GGA-PBE run on B20 CoSi, (001) surface plane, film 6.7 angstroms in thickness finished: average nearest-neighbor distance = 2.304 Å, vertical distance between the film's topmost and bottommost nuclei = 5.124 Å, closest atom–atom distance = 2.285 Å
GGA-PBEsol run on Ru2Si (space group Pnma), (001) surface, 3.7 Å film finished: average nearest-neighbor distance = 2.385 Å, vertical distance between the film's topmost and bottommost nuclei = 2.532 Å, closest atom–atom distance = 2.294 Å
GGA-PBE run on hcp Co (space group #194), (0001) surface plane, film 15.9 angstroms in thickness finished: DOS within ~0.2 eV of EF = 0.860 states/eV per atom, near-EF spin polarization = -64.98 %, largest atomic spin magnetic moment = 1.699 Bohr magnetons
MEAM (force field) run on L12 FeNi3 (space group #221), (111) surface plane, film 6.1 angstroms in thickness finished: γ_surf = 1.9 J m-2
PBE+D3(BJ) run on TiSn2Se6 (titanium tin selenide) (space group #12), atomically thin sheet, 1-layer-thick film finished: average nearest-neighbor distance = 2.636 Å, thickness between the outermost atoms = 3.251 Å, lattice constant a = 3.684 Å, lattice constant b = 19.75 Å
SCAN run on beta-tin-type InSb (space group #119), Hg_In defect, 25% Hg doping, -1% biaxial strain in the (001) plane finished: DOS within ~0.4 eV of EF = 0.411 states/eV per atom
DFT-LDA run on HfSe2Te2Zr (space group #10) finished: DOS within ~0.2 eV of EF = 0.176 states/eV per atom
PBE+D3(BJ) run on MoSeTe (space group #160), atomically thin sheet, 3-layer slab (remark: doubtful) finished: IP = 3.5 eV
r²SCAN run on B1 NSc, (001) surface plane, film 9.0 angstroms in thickness (remark: doubtful: it includes the strain energy of another functional's geometry) finished: γ_surf = 1.4 J m-2
HSE run on CrGeTe3 (space group #148) finished: largest atomic spin magnetic moment = 3.397 Bohr magnetons; vs experimental value: ordered moment = 3 μB (layered van der Waals crystal, ferromagnetic, single crystal, for Cr, 10 K, magnetization)
PBE+D3(BJ) run on InGa3S4 (indium gallium sulfide) (space group #156), Va_Ga^{0} defect (site 1 of 3), 32-atom supercell finished: mean outward relaxation of the nearest neighbours around the defect = 0.016 Å, largest displacement of a host atom = 0.810 Å
SevenNet-0+D3(BJ) (machine-learned potential) run on GeI2LaY (space group #160) finished: enthalpy of formation = -1.5 eV per atom